- W2Mo2S7Se in P3m1, -2% biaxial strain in the (0001) plane: DFT-LDA hole mass (harmonic mean over directions) 1.038 m_e
- alpha-berlinite (aluminum phosphate): RPBE (remark: doubtful) hole mass (harmonic mean over directions) 3.958 m_e
- KBBF (KBe2BO3F2) in R32, -1.5% biaxial strain in the (0001) plane: DFT-LDA hole mass (harmonic mean over directions) 2.111 m_e
- monoclinic ScLaSi2O7 in C2: DFT (PBE) (remark: doubtful) hole mass (harmonic mean over directions) 2.029 m_e
- cubic aluminum nitride in F-43m, (111) in-plane biaxial strain of -1%: DFT (PBE) (remark: doubtful) hole mass (harmonic mean over directions) 0.658 m_e
- Y4SiO8 in C2/m, at 1.5 GPa: DFT (r2SCAN) (remark: doubtful) hole mass (harmonic mean over directions) 3.990 m_e
- cubic rubidium aluminate in Fd-3m, (110) in-plane biaxial strain of +3%, no out-of-plane cell relaxation: DFT-LDA (remark: doubtful) hole mass (harmonic mean over directions) 1.453 m_e
- Al3PAs2 in Cmc21: DFT (PBEsol) hole mass (harmonic mean over directions) 0.338 m_e, shear modulus (Hill average) 40.00 GPa, Young's modulus (Hill average) 102.3 GPa, Poisson's ratio (Hill average) 0.279, Vickers hardness (empirical estimate) 6.040 GPa
- trigonal Sc3InAl2N6 in P3m1: DFT (PBE) hole mass (harmonic mean over directions) 0.545 m_e
- trigonal Ba2SrSi6N2O12 in P3, at 12 GPa: GLLB-SC hole mass (harmonic mean over directions) 2.300 m_e
- monoclinic ordered In0.4Ga0.6N in C2, -1% [010] uniaxial strain: DFT (PBEsol) hole mass (harmonic mean over directions) 0.207 m_e, energy relative to the unstrained cell 0.558 meV/atom
- InGa3Al2N6 in Cm, +2% uniaxial strain along [010], other dimensions held: rSCAN hole mass (harmonic mean over directions) 0.539 m_e
- trigonal Cd6SeSTe4 in P3, -1.2% [1-100] uniaxial strain: DFT-LDA (remark: doubtful: the gap is so narrow that the bands may be inverted) hole mass (harmonic mean over directions) 0.129 m_e
- Cs3ZnCl5 in I4/mcm, +1.5% uniaxial strain along [100]: DFT (PBE) (remark: doubtful) hole mass (harmonic mean over directions) 2.352 m_e
- ordered ReSe1.5S0.5, free-standing 2D crystal, under an in-plane biaxial strain of +0.75%: DFT (PBE) hole mass (harmonic mean over directions) 1.128 m_e
- orthorhombic TaVO5 in Cmcm: DFT (r2SCAN) (remark: doubtful) hole mass (harmonic mean over directions) 2.437 m_e
- orthorhombic SrPbZr2O6 in Pmm2: DFT (PBEsol) (remark: doubtful) hole mass (harmonic mean over directions) 2.167 m_e
- orthorhombic GeS in Pnma: rev-vdW-DF2 hole mass (harmonic mean over directions) 0.527 m_e [expt.: hole mass 1.59 m_e (orthorhombic layered, along b, 77 K, ARPES)]
- InGaO3 in R3c, +3% biaxial strain in the (11-20) plane: GLLB-SC (remark: doubtful) hole mass (harmonic mean over directions) 4.380 m_e
- zinc-blende GaAs in F-43m: DFT-LDA hole mass (harmonic mean over directions) 0.076 m_e [expt.: hole mass 0.48 m_e]
- B8 barium oxide, -1.6% [1-100] uniaxial strain: vdW-DF hole mass (harmonic mean over directions) 0.814 m_e, energy relative to the unstrained cell 1.306 meV/atom, uniaxial stress, positive in tension -1.216 GPa
- PbSiS4 in I-4, at 3 GPa: rev-vdW-DF2 hole mass (harmonic mean over directions) 0.557 m_e
- tetragonal magnesium titanate in P4mm: PBE+U (remark: doubtful) hole mass (harmonic mean over directions) 1.481 m_e
- Ge3Si3N8 in Cc, +2% biaxial strain in the (100) plane: PBE+D3 (remark: doubtful) hole mass (harmonic mean over directions) 1.596 m_e
- tetragonal LaScAl2O6 in P4/mmm, at 10 GPa: DFT (PBE) hole mass (harmonic mean over directions) 0.837 m_e
- monoclinic ordered Ge0.25Si0.75O2 in C2/m, at 6 GPa: DFT (PBEsol) hole mass (harmonic mean over directions) 1.216 m_e
- monoclinic LaAlNb2O8 in Cm: rSCAN (remark: doubtful) hole mass (harmonic mean over directions) 2.229 m_e
- P-gold(I) bromide, (001) in-plane biaxial strain of +2.4%: PBE+D3(BJ) hole mass (harmonic mean over directions) 0.661 m_e, energy relative to the unstrained cell 2.157 meV/atom, mean in-plane stress, positive in tension 0.505 GPa
- orthorhombic ordered YSc2.5Ga0.5N4 in C222: DFT (PBEsol) (remark: doubtful: the gap is so narrow that the bands may be inverted) hole mass (harmonic mean over directions) 0.323 m_e
- monoclinic ordered W0.75Mo0.25S0.5Se1.5 in Pm, +1.5% [010] uniaxial strain: GFN1-xTB (tight binding) hole mass (harmonic mean over directions) 0.734 m_e, energy relative to the unstrained cell 2.084 meV/atom, uniaxial stress, positive in tension 2.373 GPa
- orthorhombic HfZrO3Te in Pmm2: DFT (PBEsol) (remark: doubtful) hole mass (harmonic mean over directions) 2.013 m_e
- orthorhombic zirconium germanate in Cmmm: DFT-LDA hole mass (harmonic mean over directions) 1.731 m_e